r2SCAN run on TiTaCo2Si2 (titanium tantalum cobalt silicide) (Amm2, #38), -1.2% biaxial strain in the (010) plane (remark: without LO-TO splitting) finished: maximum zone-center phonon frequency (no LO-TO splitting) = 439 1/cm
r2SCAN run on Hf-Pt-Au compound HfPt2Au (P4/mmm, #123), on the lattice of HfPt2Ni (remark: without LO-TO splitting) finished: maximum zone-center phonon frequency (no LO-TO splitting) = 200 1/cm
PET-OMAD-S (machine-learned potential) run on ZrNb3CN3 (Amm2, #38) (remark: without LO-TO splitting) finished: maximum zone-center phonon frequency (no LO-TO splitting) = 706 1/cm
PBEsol run on CsRbLi2I4 (Imm2), -2% biaxial strain in the (100) plane (remark: without LO-TO splitting) finished: maximum zone-center phonon frequency (no LO-TO splitting) = 332 1/cm
LDA run on LiSr2NS (P4/mmm, #123) (remark: without LO-TO splitting) finished: maximum zone-center phonon frequency (no LO-TO splitting) = 642 1/cm
PBEsol run on In3GaAl2N6 (indium gallium aluminum nitride) (P3m1, #156) (remark: without LO-TO splitting) finished: maximum zone-center phonon frequency (no LO-TO splitting) = 779 1/cm
r2SCAN run on ScCu4In (F-43m), +2.4% uniaxial strain along [001], other dimensions held (remark: without LO-TO splitting) finished: maximum zone-center phonon frequency (no LO-TO splitting) = 290 1/cm
LDA run on rock-salt PbSe (Fm-3m) (remark: without LO-TO splitting) finished: maximum zone-center phonon frequency (no LO-TO splitting) = 56 1/cm [observed: zone-centre TO phonon = 44 cm⁻¹ (NaCl type, 77 K)]
SevenNet-l3i5 (machine-learned potential) run on TiNb5 (Cmmm), at 10 GPa (remark: without LO-TO splitting) finished: maximum zone-center phonon frequency (no LO-TO splitting) = 217 1/cm
r2SCAN run on In4AlGaN6 (indium aluminum gallium nitride) (Pm, #6), +2% uniaxial strain along [100], other dimensions held (remark: without LO-TO splitting) finished: maximum zone-center phonon frequency (no LO-TO splitting) = 667 1/cm
PBEsol run on V3MoSi2Ge2 (Pmm2, #25) (remark: without LO-TO splitting) finished: maximum zone-center phonon frequency (no LO-TO splitting) = 409 1/cm
r2SCAN run on InGa3P3As (R3m) (remark: without LO-TO splitting) finished: maximum zone-center phonon frequency (no LO-TO splitting) = 371 1/cm
MACE-MPA-0 (machine-learned potential) run on TaMoCN (Pmn21) (remark: without LO-TO splitting) finished: maximum zone-center phonon frequency (no LO-TO splitting) = 611 1/cm
r2SCAN run on Co2Ni3Ag (P4/mmm), +1.5% biaxial strain in the (001) plane, other dimensions held (remark: without LO-TO splitting) finished: maximum zone-center phonon frequency (no LO-TO splitting) = 259 1/cm
r2SCAN run on Sr3PbO4 (strontium lead oxide) (Amm2, #38) (remark: without LO-TO splitting) finished: maximum zone-center phonon frequency (no LO-TO splitting) = 288 1/cm
r2SCAN run on V-W compound V3W2 (I4/mmm, #139) (remark: without LO-TO splitting) finished: maximum zone-center phonon frequency (no LO-TO splitting) = 301 1/cm
optB88-vdW run on YZrPb (P4/nmm) (remark: without LO-TO splitting) finished: maximum zone-center phonon frequency (no LO-TO splitting) = 195 1/cm
r2SCAN run on Mg-Zn compound MgZn8 (I4/mmm, #139) (remark: without LO-TO splitting) finished: maximum zone-center phonon frequency (no LO-TO splitting) = 258 1/cm
MACE-MPA-0 (machine-learned potential) run on Ti-Re-Ni compound Ti3ReNi2 (P4/mmm, #123), +3% uniaxial strain along [100], other dimensions held (remark: without LO-TO splitting) finished: maximum zone-center phonon frequency (no LO-TO splitting) = 266 1/cm
SevenNet-0+D3(BJ) (machine-learned potential) run on CsAg2Br3 (Immm), on the lattice of CsAg2Cl3 (remark: without LO-TO splitting) finished: maximum zone-center phonon frequency (no LO-TO splitting) = 186 1/cm
r2SCAN run on Ta-Mo compound Ta4Mo (R-3m, #166), +1.5% uniaxial strain along [11-20] (remark: without LO-TO splitting) finished: maximum zone-center phonon frequency (no LO-TO splitting) = 210 1/cm
PBEsol run on CsI (cesium iodide) (P63/mmc, #194) (remark: without LO-TO splitting) finished: maximum zone-center phonon frequency (no LO-TO splitting) = 69 1/cm [observed: CsI (Pm-3m): highest zone-centre phonon = 63.71 cm⁻¹ (measured phonon dispersion)]
PBEsol run on ordered In0.5Ga0.5 (P-6m2, #187) (remark: without LO-TO splitting) finished: maximum zone-center phonon frequency (no LO-TO splitting) = 147 1/cm
r2SCAN run on VCoGe (vanadium cobalt germanide) (P63/mmc, #194), -2.4% biaxial strain in the (0001) plane (remark: without LO-TO splitting) finished: maximum zone-center phonon frequency (no LO-TO splitting) = 334 1/cm